Ni<sub>5</sub>PdGe<sub>3</sub> (space group Amm2) / MACE-MPA-0 (machine-learned potential) (remark: doubtful: it relaxed to a cell whose proportions differ from the given one's by over 8%; without LO-TO splitting) / maximum zone-center phonon frequency (no LO-TO splitting) 285 1/cm
rock-salt TlCl (space group Fm-3m), +2% biaxial strain in the (110) plane, other dimensions held / GAM / strain energy E<sub>s</sub> 2.412 meV atom⁻¹ / mean in-plane stress (negative in compression) 0.777 GPa
Ru<sub>2</sub>CoSi (space group F-43m) / optB88-vdW / density of states N(E) averaged over approximately E<sub>F</sub> ± 0.2 eV 1.444 states/eV per atom / mean magnitude of the group velocity on the Fermi surface 1.975 10⁵ m/s / spin polarization near E<sub>F</sub> -18.42 % / largest local spin magnetic moment μ<sub>spin</sub> 1.299 μ_B
Dy<sub>2</sub>CuGa (space group P4/mmm) / HISS (remark: not the ground state) / density of states N(E) averaged over approximately E<sub>F</sub> ± 0.2 eV 0.489 states/eV per atom / spin polarization near E<sub>F</sub> 14.70 % / largest local spin magnetic moment μ<sub>spin</sub> 5.088 μ_B
C<sub>5</sub>H<sub>4</sub>N<sub>2</sub>O<sub>2</sub> (space group P2<sub>1</sub>/m), pressure: 2 GPa / rVV10 (remark: doubtful) / electron effective mass m* 2.84 m_0
PdAu<sub>2</sub> (space group C2/m), -3.6% axial strain in the [010] direction / DFT (LDA) / density of states N(E) averaged over approximately E<sub>F</sub> ± 0.2 eV 0.388 states/eV per atom
Cd<sub>2</sub>ZnTe<sub>3</sub> (space group P3m1) / DFT-PBEsol / shear modulus (VRH average) 16.37 GPa / Hill-averaged Young's modulus 43.66 GPa / elastic stiffness coefficient c<sub>11</sub> 68.26 GPa / elastic stiffness coefficient c<sub>12</sub> 31.73 GPa / elastic stiffness coefficient c<sub>13</sub> 29.21 GPa
Fe6AlGaSi4 (space group P6/mmm) / DFT-r2SCAN / transverse elastic wave velocity in the polycrystal 4.262 km/s / Debye characteristic temperature from elastic data 591.5 K
Fe<sub>4</sub>As<sub>5</sub>O<sub>13</sub> (space group P-1) / DFT-r2SCAN (remark: not the ground state) / magnetic moment per atom 0.86 μ_B/atom
C<sub>3</sub>H<sub>20</sub>N<sub>4</sub>Se<sub>10</sub> (space group Fmm2) / HSE06+D3(BJ) (remark: doubtful) / hole conductivity effective mass (directional harmonic mean) 2.828 m_0
Y<sub>3</sub>NbO<sub>7</sub> (space group Pnma) / DFT-HSE06 / computed minimum direct band gap 4.533 eV
ZrI<sub>2</sub> (space group P-3m1) / r2SCAN+D3(BJ) / cell volume per atom 31.1 A^3/atom [expt.: ZrI2 (P21/m): volume = 31.61 Å³/atom (diffraction)]